Simulation summary

r²SCAN run on HgSiBi2 (No. 156), at p = 1.5 GPa finished: density of states within about 0.2 eV of the Fermi energy = 0.471 states/eV per atom, ⟨vF⟩ = 4.833 10⁵ m/s
PBE+D3(BJ) run on Ta4SnSe10 (R3m), +2.4% biaxial strain in the (0001) plane finished: unit-cell edge length a = 3.562 Å, cell length c = 92.73 Å, crystal density = 7.979 g/cm³, average nearest-neighbor distance = 2.644 Å, distance from selenium to the closest atom in its first coordination shell = 2.623 Å, maximum first-shell bond length around selenium = 2.714 Å
PBE+D3(BJ) run on W2O3Se3 (No. 35), at p = 1 GPa finished: calculated electronic band gap = 0.0 eV
Stillinger-Weber (force field) run on ordered ZnS0.625Se0.375 (No. 156) finished: volume per atom = 21 A^3/atom
GFN1-xTB (tight binding) run on ordered Ge0.5Si2.5N4 (No. 6), -2.4% biaxial strain in (001), no Poisson relaxation finished: E(ε) − E(0) = 18.67 meV/atom, average in-plane stress (tensile positive) = -11.29 GPa
DFT-LDA run on VBiTe3, 2D slab, constrained to the BiSbTe3 lattice finished: maximum spin magnetic moment on a single atom = 2.038 μB
GGA-PBE run on Zn2MgO3 (No. 156) finished: C33 = 214.1 GPa, C44 = 36.58 GPa, Poisson's ratio (Voigt–Reuss–Hill average) = 0.345, polycrystalline longitudinal sound velocity = 6.285 km/s, isotropic aggregate VS = 3.059 km/s, Debye temperature from elastic wave velocities = 443.6 K
GGA-PBEsol run on Nb2TaZrN4 (No. 25) finished: volume per atom = 11 A^3/atom
HSE run on TaTiO4 (No. 113) finished: total magnetic moment per atom = 0.2 Bohr magnetons per atom
r²SCAN run on NbRb3O8 (No. 121) finished: enthalpy of formation = -1.5 eV atom⁻¹
DFT-LDA run on Y2NP (No. 166), -0.8% [1-100] uniaxial strain finished: density of states within about 0.2 eV of the Fermi energy = 0.142 states/eV per atom
rSCAN run on AuBSe2 (No. 156), under biaxial strain of -3% in the (0001) plane (remark: doubtful) finished: ⟨vF⟩ = 9.529 10⁵ m/s
B3LYP run on rutile (TiO2) finished: calculated electronic band gap = 3.6 eV [measured: band gap = 3.05 eV (rutile, approximate)]
GGA-PBEsol run on ZnSnO2 (No. 99) finished: calculated electronic band gap = 1.4 eV
GW (G0W0 from PBE) run on ZrPCl (No. 156), under biaxial strain of -1.2% in the (0001) plane finished: calculated electronic band gap = 2.2 eV
GGA-PBE run on Cu2H2OS (No. 6), under biaxial strain of -1.6% in the (001) plane finished: unit-cell edge length a = 4.225 Å, unit cell dimension b = 3.699 Å, cell length c = 4.523 Å, crystal density = 4.162 g/cm³, average nearest-neighbor distance = 1.485 Å, distance from copper to the closest atom in its first coordination shell = 2.000 Å
PW91 run on Hf2CaSrO6 (No. 123), constrained to the SrCaTi2O6 lattice finished: calculated minimum direct band gap = 3.811 eV
PBE+D3(BJ) run on ordered GaTe0.5Se0.5 (No. 164), uniaxial [1-100] strain of +1.5%, laterally clamped (remark: without LO-TO splitting) finished: maximum zone-center phonon frequency (no LO-TO splitting) = 290 cm^-1
PET-OMat-S (machine-learned potential) run on PdCo2 (No. 140) finished: enthalpy of formation = 0.4 eV atom⁻¹
GGA-PBEsol run on ordered Si0.5Ge0.5 (No. 160) (remark: without LO-TO splitting) finished: maximum zone-center phonon frequency (no LO-TO splitting) = 461 cm^-1 [measured: Si0.5Ge0.5 (diamond-type random alloy, Fd-3m): highest zone-centre phonon = 490 cm⁻¹ (film, 300 K, Raman scattering)]
GGA-PBE run on CuPt-ordered InAs0.5Sb0.5 finished: volume per atom = 33 A^3/atom
PET-OMat-S+D3(BJ) (machine-learned potential) run on Hf2SrBaO6 (No. 123), at p = 4.5 GPa finished: volume per atom = 14 A^3/atom
GGA-PBE run on Sn2Fe4Ba (No. 140) finished: volume per atom = 19 A^3/atom
GGA-PBE run on DyOCl (No. 67) finished: crystal density = 6.828 g/cm³, average nearest-neighbor distance = 2.544 Å, unit-cell edge length a = 5.552 Å, unit cell dimension b = 5.559 Å, cell length c = 6.743 Å, avg. NN distance at the Dy site (4 neighbors) = 2.269 Å